Task: estimate the LDA result for MgO$_4$Zn$_3$ [P3m1].
Answer: average volume per atom 11.5 Å³ per atom

Q: What does rev-vdW-DF2 give for SeSn$_2$Te [Pmc2$_1$]?
A: The average volume per atom is 31.5 Å³ per atom.

Q: What does PET-OMAD-S (machine-learned potential) give for BrCsGeI$_2$ [Pmmm] (external pressure of 1 GPa)?
A: The average volume per atom is 35.5 Å³ per atom.

Task: estimate the SevenNet-l3i5 (machine-learned potential) result for BaO$_6$SrTa$_2$ [P4/mmm].
Answer: average volume per atom 13.8 Å³ per atom

Task: estimate the PET-MAD-S 1.6 (machine-learned potential) result for half-Heusler NiSiTi (-0.8% [111] uniaxial strain).
Answer: average volume per atom 14.1 Å³ per atom
Measurements on unstrained NiSiTi (Pnma) find a volume of 13.19 Å³/atom (diffraction).

Q: What does PBE give for Cu$_2$NiSn [Cmcm]?
A: The average volume per atom is 14.0 Å³ per atom.
Experimentally, Cu2NiSn (Fm-3m) has a volume of 13.26 Å³/atom (diffraction).

Q: What does PBE give for CuZr [Cm] ((010) biaxial strain, ε = -1.5%)?
A: The average volume per atom is 17.3 Å³ per atom.

Q: What does PET-OMAD-S+D3(BJ) (machine-learned potential) give for α-lithium nitride?
A: The average volume per atom is 10.2 Å³ per atom.
In the lab, Li3N (P6/mmm) shows a volume of 11.36 Å³/atom (diffraction).

Task: estimate the rSCAN result for Au$_2$CuPd$_3$Sn$_6$ [P$\bar{3}$m1].
Answer: average volume per atom 20.6 Å³ per atom

Q: What does MACE-MPA-0 (machine-learned potential) give for Al$_3$InO$_8$Zn$_2$ [Cm] (-1% [100] uniaxial strain)?
A: The average volume per atom is 10.8 Å³ per atom.

Task: estimate the PBE result for HfIn$_6$V$_6$ [Cmmm].
Answer: average volume per atom 18.6 Å³ per atom

Q: What does PBE give for Sc3B5As8 [Pm]?
A: The average volume per atom is 17.8 Å³ per atom.

Q: What does r²SCAN give for NbIrAl2 [I-4m2]?
A: The average volume per atom is 15.4 Å³ per atom.

Task: estimate the PBE result for rock-salt tantalum carbide [Fm$\bar{3}$m] ((001) biaxial strain, ε = -3%).
Answer: average volume per atom 10.7 Å³ per atom
Measurements on unstrained TaC (Fm-3m) find a volume of 11.04 Å³/atom (diffraction).

Q: What does r²SCAN give for InSn [P3m1]?
A: The average volume per atom is 26.9 Å³ per atom.

Q: What does GFN1-xTB (tight binding) give for Co3NiSi8 [C2/m] (-1.2% uniaxial strain along [001])?
A: The average volume per atom is 13.9 Å³ per atom.

Q: What does r²SCAN give for Si$_3$Sn [P3m1] (+3.6% [1$\bar{1}$00] uniaxial strain)?
A: The average volume per atom is 24.0 Å³ per atom.

Task: estimate the LDA result for HfMoN$_2$ [P$\bar{6}$m2].
Answer: average volume per atom 10.3 Å³ per atom

Task: estimate the r²SCAN result for SiSn [C2/c].
Answer: average volume per atom 24.6 Å³ per atom

Task: estimate the GFN1-xTB (tight binding) result for SnSi11 [P3m1].
Answer: average volume per atom 22.7 Å³ per atom

Task: estimate the PBE result for Ba$_2$O$_9$SrTi$_3$ [P4mm].
Answer: average volume per atom 13.1 Å³ per atom

Task: estimate the PBE+D3(BJ) result for wurtzite indium antimonide.
Answer: average volume per atom 35.4 Å³ per atom
When InSb (F-43m) is measured, the volume is 33.98 Å³/atom (diffraction).

Q: What does r²SCAN give for Ta2NbN3 [Imm2] (-1.2% biaxial strain in the (001) plane)?
A: The average volume per atom is 11.3 Å³ per atom.

Task: estimate the MACE-MPA-0 (machine-learned potential) result for CdSnO3 [C2/m] (-2% biaxial strain in the (001) plane).
Answer: average volume per atom 14.2 Å³ per atom